First-principles data

| crystal | symmetry | system | theory | volume [Å³/atom] | experiment |
|---|---|---|---|---|---|
| fluorite-type cobalt disilicide | - | - | optB88-vdW | 13 | volume = 12.87 Å³/atom (diffraction) |
| wurtzite AlP | P63mc | - | rev-vdW-DF2 | 21 | - |
| Mg2Cd4ZnSe7 | R3m, #160 | - | PBEsol | 27 | - |
| ScYN2 | I4_1/amd, #141 | - | PET-OMAD-S (machine-learned potential) | 13 | - |
| Li2SnN2 | P-3m1 | +1% uniaxial strain along [0001] | PBEsol | 10 | - |
| zinc blende mercury selenide | - | - | PET-MAD-S 1.6+D3(BJ) (machine-learned potential) | 29 | volume = 28.07 Å³/atom (diffraction) |
| Mg2ZnO3 | I4/mmm, #139 | under biaxial strain of -0.75% in the (001) plane | PBE | 10 | - |
| MgCdSe2 | P3m1 | - | PBEsol | 27 | - |
| berlinite (aluminum phosphate) | - | under biaxial strain of -0.8% in the (11-20) plane | MACE-MPA-0 (machine-learned potential) | 14 | unstrained AlPO4 (P3221): volume = 12.88 Å³/atom (298 K, diffraction) |
| WMoO6 | P2_1/m, #11 | ε_[010] = -2.4%, uniaxial | rev-vdW-DF2 | 13 | - |
| CdHg2ZnTe4 | Pmm2 | - | r2SCAN | 34 | - |
| Fe4N (tetrairon nitride) | P-43m, #215 | - | PET-OMat-S (machine-learned potential) | 11 | volume = 10.89 Å³/atom (diffraction) |
| zinc blende tin carbide | - | ε_[110] = +1.6%, uniaxial | BLYP | 18 | - |
| CsGeFI2 | P4/mmm, #123 | - | PBEsol | 32 | - |
| TlGaSSe | P-6m2, #187 | - | LDA | 25 | - |
| Cd3Hg2Te5 | R3m, #160 | under 0.5 GPa pressure | PET-OMat-S (machine-learned potential) | 36 | - |